First-principles data

PBE predicts that Nb2TaC3 in Immm (-3.6% biaxial (100) strain at constant perpendicular cell length) has a density of states N(E) averaged over approximately EF ± 0.2 eV of 0.316 states/eV per atom, an E_strained − E_unstrained of 75.33 meV atom⁻¹ and a mean biaxial stress (tension positive) of -32.24 GPa.
PBEsol gives an isolated sheet of YLaGeI2 (remark: doubtful) a VBM depth below vacuum of 4.6 eV.
rigid-ion Morse (force field) predicts that SnSiO4 in Cmmm (remark: without LO-TO splitting) has a highest phonon wavenumber at q = 0 (without LO–TO splitting) of 939 1/cm.
revPBE predicts that tetragonal TiPbO3 in P4mm (-1.5% [110] uniaxial strain) has an average volume per atom of 15 Å³/atom. In the lab, unstrained TiPbO3 (P4mm) shows a volume of 12.68 Å³/atom (298 K, diffraction).
vdW-DF2 gives BaNiS2 in P4/nmm (-2% uniaxial strain along [110]) an E_strained − E_unstrained of 3.958 meV atom⁻¹ and a σ_uniaxial (tensile > 0) of -2.608 GPa.
HSE06 gives NbTaO5 in Cmcm a computed minimum vertical band gap of 2.687 eV.
PBE predicts that AgNaCl2 in P3m1 has an average volume per atom of 23 Å³/atom.
rev-vdW-DF2 predicts that CuK2AsCl6 in Fm-3m has an incompressibility of 37 GPa.
r2SCAN+rVV10 predicts that In2TeS in Fmmm (remark: doubtful: it includes the strain energy of another functional's geometry) has a ΔEf of -0.4 eV atom⁻¹.
PBE+rVV10L predicts that an isolated sheet of ordered MoS0.5Se1.5 has a computed band gap of 1.5 eV.
PBEsol+D3 gives Zn2SeTe in P3m1 (+2% biaxial strain in the (0001) plane) an E_strained − E_unstrained of 6.616 meV atom⁻¹ and a mean biaxial stress (tension positive) of 2.040 GPa.
PBE gives NbBiK2O6 in Fm-3m (pressurized to 2 GPa) an electron effective mass m* of 0.25 m₀.